Simulation summary

Crystal  Symmetry  Functional  Volume [Å³/atom]  lab value
TlInZnSiTe4  I222  HSE06  30.9  -
L12 TiPt3  -  r2SCAN+SOC  15.0  volume = 14.80 Å³/atom (diffraction)
Cs2Ag2SeTe  P4mm  LDA  29.8  -
Li3SbTe4  I-42m, No. 121  r2SCAN+D3(BJ)-ATM  31.6  -